DFT results

compound & space group & system & theory & remark & resistivity ρ at 300 K [μΩ cm] & measured \\
\hline
CaLi & Pm-3m & - & r2SCAN meta-GGA & - & 5.6 & - \\
AlRhTaTi & P4mm & - & DFT (PBEsol) & - & 41.2 & - \\
β′-CuZn & - & at a pressure of 8 GPa & DFT (PBEsol) & - & 3.5 & CuZn (Pm-3m) at ambient pressure: resistivity = 5 μΩ cm \\
AuGeSc & P6₃mc & (0001) in-plane biaxial strain of +1%, no out-of-plane cell relaxation & DFT (PBEsol) & doubtful & 60.5 & unstrained AuGeSc (P63mc): resistivity = 60 μΩ cm (polycrystal, 300 K) \\